Within HSE06, CaAg$_{2}$S$_{2}$ (I4/mmm, no. 139) is found to have a calculated E$_{g}$^dir of 1.664 eV.
Within HSE06, ordered AlP$_{0.25}$As$_{0.75}$ (R3m, no. 160) (biaxial ε$_{∥}$ = -1%, (0001) plane) is found to have a calculated E$_{g}$^dir of 2.973 eV.
Within GLLB-SC, BaS$_{2}$ (Immm, no. 71) ((010) in-plane biaxial strain of +3.6%, no out-of-plane cell relaxation) is found to have a calculated E$_{g}$^dir of 2.704 eV.
Within LDA, Cu2AlBSe4 (I-4) (-1.5% uniaxial strain along [001]) is found to have a calculated E$_{g}$^dir of 1.269 eV.
Ba2MgS2I2 (I4/mmm) was studied in PBEsol+D3(BJ), where its calculated E$_{g}$^dir equals 2.556 eV.
Within HSE06, Cs2PdF6 (P-3m1) is found to have a calculated E$_{g}$^dir of 4.722 eV.
Within TASK, MgPb3SnS5 (R3m) (-3.6% uniaxial strain along [0001]) is found to have a calculated E$_{g}$^dir of 1.142 eV.
Within HSEsol, Ge3Si (C2/m) is found to have a calculated E$_{g}$^dir of 1.091 eV.
Within DD-RSH-CAM, K$_{2}$TaSCl$_{5}$ (I4mm, no. 107) (in the Rb$_{2}$TaSCl$_{5}$ lattice) is found to have a calculated E$_{g}$^dir of 5.020 eV.
InGa$_{2}$Al$_{3}$P$_{6}$ (P$\bar{4}$m2, no. 115) (at a pressure of 0.5 GPa) was studied in sX-LDA, where its calculated E$_{g}$^dir equals 1.896 eV.
ordered Mg$_{0.5}$Hg$_{0.5}$S (R$\bar{3}$m, no. 166) was studied in GW (G0W0@r²SCAN), where its calculated E$_{g}$^dir equals 3.704 eV.
Within LDA, Ca$_{3}$GeO$_{5}$ (P$\bar{4}$3m, no. 215) is found to have a calculated E$_{g}$^dir of 2.610 eV.
GeBi$_{4}$Te$_{7}$ (P$\bar{3}$m1, no. 164) (sheared by +1.5% between the [1$\bar{1}$00] and [0001] axes) was studied in rVV10, where its calculated E$_{g}$^dir equals 0.384 eV. When unstrained GeBi4Te7 (P-3m1) is measured, the band gap is 0.21 eV (electrical resistivity).
ZnGa$_{2}$Se$_{4}$ (P$\bar{4}$2m, no. 111) was studied in GW (G0W0@r²SCAN), where its calculated E$_{g}$^dir equals 2.489 eV. Measurements on ZnGa2Se4 (defective stannite, I-42m) find a band gap of 2.32 eV (single crystal, 298 K, optical absorption).
Within LDA, Ge$_{3}$N$_{4}$ (P31c, no. 159) (biaxial ε$_{∥}$ = +3.6%, (11$\bar{2}$0) plane) is found to have a calculated E$_{g}$^dir of 1.944 eV.
InGa$_{3}$P$_{2}$Sb$_{2}$ (P$\bar{4}$m2, no. 115) (biaxial ε$_{∥}$ = -2%, (001) plane) was studied in HSE06, where its calculated E$_{g}$^dir equals 0.783 eV, its strain-induced change in total energy equals 7.039 meV atom⁻¹ and its direction-averaged in-plane stress σ$_{ip}$ (positive for tension) equals -2.238 GPa.
half-Heusler ZrCoAs was studied in r²SCAN-L, where its calculated E$_{g}$^dir equals 2.017 eV.
Pb2CdSnS4 (R-3m) was studied in B3LYP, where its calculated E$_{g}$^dir equals 1.287 eV.
Li2HfCl6 (P-31m) (on the lattice of Li2HfBr6) was studied in HSE06+D3, where its calculated E$_{g}$^dir equals 5.683 eV.
Within HSE06, Be$_{2}$C$_{3}$ (Pnnm, no. 58) (+3.6% [010] uniaxial strain, lateral dimensions fixed) is found to have a calculated E$_{g}$^dir of 2.978 eV.
Within HSE06, InGa$_{3}$AlN$_{5}$ (R3m, no. 160) (biaxial ε$_{∥}$ = -0.8%, (0001) plane) is found to have a calculated E$_{g}$^dir of 1.958 eV, a strain-induced change in total energy of 2.006 meV atom⁻¹ and a direction-averaged in-plane stress σ$_{ip}$ (positive for tension) of -3.403 GPa.
Within HSE06, Mg$_{2}$PdO$_{4}$ (Cmmm, no. 65) is found to have a calculated E$_{g}$^dir of 3.405 eV.
Within PBEsol, CsNa$_{2}$SbSeS$_{3}$ (Cm, no. 8) is found to have a calculated E$_{g}$^dir of 2.020 eV.
rutile SnO$_{2}$ (sheared by +1.5% between the [100] and [001] axes) was studied in DD-r²SCANH, where its calculated E$_{g}$^dir equals 3.705 eV. Experimentally, unstrained SnO2 (rutile, P42/mnm) has a band gap of 3.5 eV.
Within LDA, 4H-SiC (P63mc symmetry prior to optimization) is found to have a calculated E$_{g}$^dir of 3.315 eV. In the lab, SiC (3C, F-43m) shows a smallest direct gap of 5.8 eV (X5v-X1c critical point transition, assigned with band calculation, reflectivity).
LaAgZnSb$_{2}$ (P3m1, no. 156) was studied in HSE12s, where its calculated E$_{g}$^dir equals 0.460 eV.
Within DD-RSH-CAM, HgTlAlSeTe$_{3}$ (P1, no. 1) is found to have a calculated E$_{g}$^dir of 1.246 eV.
Rb$_{4}$MgP$_{2}$ (R$\bar{3}$m, no. 166) was studied in PBEsol, where its calculated E$_{g}$^dir equals 0.613 eV.
Within HSE06+D3(BJ), W3MoS5Se3 (P3m1) (-0.8% uniaxial strain along [11-20]) is found to have a calculated E$_{g}$^dir of 1.782 eV, a strain-induced change in total energy of 0.904 meV atom⁻¹ and a longitudinal stress in uniaxial tension (+) or compression (−) of -2.095 GPa.
Sr2AlAsO6 (Fm-3m) (+2% uniaxial strain along [111], other dimensions held) was studied in r²SCAN+D3(BJ)-ATM, where its calculated E$_{g}$^dir equals 2.045 eV.
ZrO2 (Pca21) (+3.6% shear strain between [001] and [010]) was studied in r2SCAN, where its calculated E$_{g}$^dir equals 4.508 eV. When unstrained ZrO2 (monoclinic, P21/c) is measured, the smallest direct gap is 5.3 eV (electron energy loss spectroscopy).
Within LDA, ZnGa$_{2}$SiN$_{4}$ (Pmm2, no. 25) is found to have a calculated E$_{g}$^dir of 1.248 eV.